Calculated properties

We ran HSE06, of the electrons alone, at long wavelengths on monoclinic Sc2SnO5 (C2/c) and found that its Δn is 0.048 and its real part of the refractive index is 1.891.
When trigonal ZrW2O8 (P-3m1) is calculated with r2SCAN, of the electrons alone, at long wavelengths (remark: relaxed again to a c axis 7% shorter than its try's), the Δn is 0.133 and the real part of the refractive index is 1.930.
When hexagonal La2O3 (P-3m1) is calculated with HSE06, of the electrons alone, at long wavelengths, the Δn is 0.028 and the real part of the refractive index is 2.040. Measurements on it find a refractive index of 1.89 (at 2000 nm).
We ran HSE06, of the electrons alone, at long wavelengths on ZrSnO3 (Pbam) and found that its Δn is 0.077 and its real part of the refractive index is 2.291.
We ran HSE06, of the electrons alone, at long wavelengths on orthorhombic LaYO3 (Ibca) and found that its Δn is 0.008 and its real part of the refractive index is 1.904.
When trigonal BaZnO2 (P3_121) is calculated with r2SCAN, of the electrons alone, at long wavelengths, the Δn is 0.011 and the real part of the refractive index is 1.968.
When monoclinic ScMo2O6 (P2_1/c) is calculated with HSE06, of the electrons alone, at long wavelengths, the Δn is 0.362 and the real part of the refractive index is 2.773.
When trirutile MgTa2O6 is calculated with r2SCAN, of the electrons alone, at long wavelengths, the Δn is 0.099 and the real part of the refractive index is 2.165. In experiments on it, the refractive index is 2.18 (along c, direct focusing in a polarizing microscope).